Simulation summary

Sn2Ge2C (space group Cm), (010)-oriented surface, t_film = 5.9 Å; PBEsol+D3(BJ); theoretical minimum direct energy gap: 0.393 eV
2H-SnS2 (space group P-3m1), sheet, 2 layers; HSEsol; theoretical minimum direct energy gap: 2.486 eV [lab value: bulk SnS2 (CdI2 type (C6), P-3m1): smallest direct gap = 2.88 eV (direct transition, optical absorption)]
sodium yttrium sulfide (space group R-3m), (11-20)-oriented surface, t_film = 3.9 Å; HSE06@PBE; theoretical minimum direct energy gap: 4.170 eV
SnGeSeTe (space group R3m); MS2; theoretical minimum direct energy gap: 0.416 eV
α-quartz germanium dioxide, (0001)-oriented surface, t_film = 9.5 Å; DFT (PBEsol); theoretical minimum direct energy gap: 3.587 eV [lab value: bulk GeO2 (hexagonal, quartz type, P3121): band gap = 6.6 eV]
W2SSe2Te (space group Cm), sheet, 2 layers; DFT-LDA; theoretical minimum direct energy gap: 0.767 eV
chalcopyrite AgAlSe2 (space group I-42d), (110) surface, 4.3 Å film; DFT (r2SCAN); theoretical minimum direct energy gap: 3.338 eV [lab value: bulk AgAlSe2 (I-42d): band gap = 2.7 eV (powder, diffuse reflectance)]
calcium iodide (space group Pnnm), (001)-oriented surface, t_film = 13.7 Å; MS2; theoretical minimum direct energy gap: 4.209 eV